Benchmark for Sc3TlB (Pm-3m)

### Lattice constant a
| source | value | notes |
|---|---|---|
| experiment | 4.52 Å | antiperovskite |
| r2SCAN | 4.674 Å | calculated |
| PBEsol | 4.635 Å | calculated |
| PBE | 4.691 Å | calculated |

### Volume
| source | value | notes |
|---|---|---|
| experiment | 18.47 Å³/atom | diffraction |
| LAK | 21.16 Å³/atom | calculated |
| LDA | 19.19 Å³/atom | calculated |
| PET-OMat-S (machine-learned potential) | 20.66 Å³/atom | calculated |
| optB88-vdW | 20.41 Å³/atom | calculated |
| MS2 | 20.51 Å³/atom | calculated |
| PBEsol | 19.88 Å³/atom | calculated |
| PET-OMAD-S (machine-learned potential) | 19.82 Å³/atom | calculated |
| MACE-MPA-0 (machine-learned potential) | 20.33 Å³/atom | calculated |
| r2SCAN | 20.42 Å³/atom | calculated |
| r2SCAN+rVV10 | 20.24 Å³/atom | calculated |
| PBE | 20.65 Å³/atom | calculated |